Computed values

## monoclinic AlInO4Zn in Cm, No. 8
SevenNet-l3i5 (machine-learned potential) results
volume: 11.6 Å³ per atom

## PtCu2 in I4/mmm
DFT-PBEsol results
volume: 12.6 Å³ per atom

## rhombohedral ordered LiTa0.5Nb0.5O3 in R3, No. 146
DFT-PBEsol results
volume: 11.1 Å³ per atom

## Cd5STe4 in Imm2
PET-MAD-S 1.6 (machine-learned potential) results
volume: 33.0 Å³ per atom

## Hf5ZrAlGaN2 in Cm
PET-MAD-S 1.6 (machine-learned potential) results
volume: 16.6 Å³ per atom

## rhombohedral ordered In0.6Al0.4As0.2Sb0.8 in R3m, No. 160
DFT-PBEsol results
volume: 31.1 Å³ per atom

## monoclinic Bi2InSbSe6 in Cm, No. 8
PBE+D3(BJ) results
volume: 27.1 Å³ per atom

## rhombohedral lithium hexafluoroaurate (LiAuF6) in R-3, No. 148
DFT-PBEsol results
volume: 12.4 Å³ per atom

## α-elemental boron
DFT-r2SCAN results
volume: 7.2 Å³ per atom
observed: volume = 7.32 Å³/atom (diffraction)

## TiMoWNiGe8 in Pm
vdW-DF results
volume: 17.5 Å³ per atom

## cubic AlFe2Si in Fm-3m, No. 225
PET-OMat-S (machine-learned potential) results
volume: 11.0 Å³ per atom

## Sn6Ge8SiC5 in Pm
DFT-PBEsol results
volume: 19.9 Å³ per atom

## tetragonal LuOs2Si2 in I4/mmm, No. 139
DFT-PBEsol results
volume: 16.1 Å³ per atom

## monoclinic silicon diphosphate (SiP2O7) in P21/c, No. 14
DFT-PBE results
volume: 9.7 Å³ per atom
observed: SiP2O7 (P63): volume = 11.48 Å³/atom (diffraction)

## hexagonal CoCu in P-6m2, No. 187
DFT-PBEsol results
volume: 10.9 Å³ per atom

## monoclinic Co2Mn3Ni7 in P2/m, No. 10
MEAM (force field) results
volume: 11.3 Å³ per atom

## NiAs-type scandium monotelluride
DFT-PBEsol results
volume: 24.4 Å³ per atom

## orthorhombic ordered Al0.5Ga0.5P0.25As0.75 in Amm2, No. 38
DFT-PBEsol results
volume: 22.2 Å³ per atom

## orthorhombic ordered Hf0.75Zr0.25GeSi in C222, No. 21
DFT-PBEsol results
volume: 16.6 Å³ per atom

## WReB in Fmmm
SevenNet-0 (machine-learned potential) results
volume: 12.2 Å³ per atom

## trigonal HgN2Sn in P3m1, No. 156
PET-OMat-S (machine-learned potential) results
volume: 17.0 Å³ per atom

## monoclinic metallic silver (Ag) in C2/m, No. 12
SCC-DFTB (tight binding) results
volume: 19.3 Å³ per atom
observed: Ag (Fm-3m): volume = 17.05 Å³/atom (293 K, diffraction)

## monoclinic BiGe2Sb3Te8 in Cm, No. 8
DFT-PBEsol results
volume: 31.9 Å³ per atom

## monoclinic AgAu3Pd2 in C2/m, No. 12
SevenNet-0 (machine-learned potential) results
volume: 17.1 Å³ per atom